monoclinic gallium aluminum phosphide Ga5AlP6 (space group Cm, monoclinic), -1% strain applied along the [010] axis by PBE -> calculated Eg 1.57 eV
Sc2O3 (space group C2/m), -3.6% uniaxial strain along [001], other dimensions held by PBEsol -> calculated Eg 3.81 eV [experiment: unstrained Sc2O3 (Ia-3): band gap 6.0 eV (approximate)]
BiTiO3 (space group R3m) by revPBE -> calculated Eg 0.00 eV
51R-carborundum, +4.5% biaxial strain parallel to (0001), zero out-of-plane strain by GFN1-xTB (tight binding) -> calculated Eg 2.18 eV [experiment: unstrained SiC (phase not stated): band gap 2.3 eV (298 K, one of two polymorphs)]
Ge3SiO8 (space group R-3), -2.4% biaxial strain in the (0001) plane by rev-vdW-DF2 -> calculated Eg 1.87 eV
cubic perovskite lanthanum aluminium oxide, -0.8% isotropic strain within the (001) plane by GW (G₀W₀@PBE) -> calculated Eg 4.71 eV [experiment: unstrained LaAlO3 (perovskite, R-3c): band gap 5.6 eV]
orthorhombic potassium aluminum zirconium oxide KAlZr2O6 (space group Amm2, orthorhombic) by r2SCAN0 -> calculated Eg 5.65 eV
BiSbSe3, 2D sheet by HSE06 -> calculated Eg 1.18 eV
orthorhombic GeSiO4 (space group Cmmm, orthorhombic) by HSE06 -> calculated Eg 5.12 eV
InGaSe2 (space group R3m), -0.8% biaxial strain in the (0001) plane by PBEsol+D3(BJ) -> calculated Eg 0.56 eV
Mg4CuGaO6 (space group P2/m) by mBJ -> calculated Eg 0.91 eV
monoclinic mercury zinc telluride Hg2ZnTe3 (space group C2, monoclinic), +1% strain applied along the [100] axis by HSE06 -> calculated Eg 1.26 eV
hafnium zirconium tin selenide HfZrSn2Se8, 2D sheet, in-plane uniaxial ε = -2.4%, ⊥ shortest lattice translation by HSE03 (remark: doubtful: the step to a band edge, which was taken from another method's bands, may not hold here) -> calculated Eg 0.00 eV
cubic hafnium(IV) oxide (space group Fm-3m, cubic), P = 6 GPa by r2SCAN -> calculated Eg 4.36 eV [experiment: HfO2 (monoclinic, P21/c) at ambient pressure: band gap 5.7 eV]
orthorhombic RuCuBC (space group Amm2, orthorhombic) by PBEsol -> calculated Eg 0.00 eV
tetragonal hafnium tin oxide HfSnO4 (space group P-4m2, tetragonal) by LDA -> calculated Eg 1.74 eV
RbAgO (space group I4/mmm), on the lattice of CsAgO by PBE+D3(BJ) -> calculated Eg 1.34 eV
tetragonal indium orthoniobate (space group P-4m2, tetragonal) by GW (G₀W₀@PBE) -> calculated Eg 3.04 eV
orthorhombic tungsten molybdenum oxide W2MoO9 (space group Cmmm, orthorhombic), +1.2% isotropic strain within the (001) plane by PBE -> calculated Eg 0.26 eV
orthorhombic calcium bismuth oxide CaBi2O4 (space group Imma, orthorhombic) by BLYP -> calculated Eg 1.84 eV
orthorhombic lead tin sulfide Pb3SnS4 (space group Cmmm, orthorhombic) by LDA -> calculated Eg 0.00 eV
Sb3Se4Br (space group C2/m) by PBEsol -> calculated Eg 0.67 eV
monoclinic indium gallium antimonide In3GaSb4 (space group Pm, monoclinic) by LDA -> calculated Eg 0.00 eV
monoclinic HfZrS2TeSe (space group Pm, monoclinic), -3.6% biaxial strain parallel to (001), zero out-of-plane strain by PBE+D3(BJ) -> calculated Eg 0.00 eV
monoclinic osmium mercury silicide Os4Hg3Si3 (space group C2/m, monoclinic) by PBEsol -> calculated Eg 0.00 eV
orthorhombic NaGe3P3 (space group Pmc21, orthorhombic), -3% biaxial strain parallel to (001), zero out-of-plane strain by HSE03 -> calculated Eg 1.52 eV [experiment: unstrained NaGe3P3 (Pmc21): band gap 2.06 eV (powder, diffuse reflectance)]
As2Se3, sheet by HSE06 -> calculated Eg 2.13 eV
1T-HfSe2 (space group P-3m1) by r2SCAN+rVV10 -> calculated Eg 0.81 eV [experiment: band gap 1.13 eV (CdI2 type, indirect, optical absorption)]
orthorhombic strontium hafnium ruthenium germanide SrHfRu2Ge2 (space group Pmn21, orthorhombic) by LAK -> calculated Eg 0.00 eV
hexagonal AlBN2 (space group P-6m2, hexagonal) by rSCAN -> calculated Eg 3.48 eV
ScPbPBr2 (space group P-6m2) by GW (G₀W₀@PBE) -> calculated Eg 1.61 eV
hexagonal molybdenum rhenium selenide MoReSe4 (space group P-6m2, hexagonal), P = 1 GPa by PBE+D3(BJ) -> calculated Eg 0.00 eV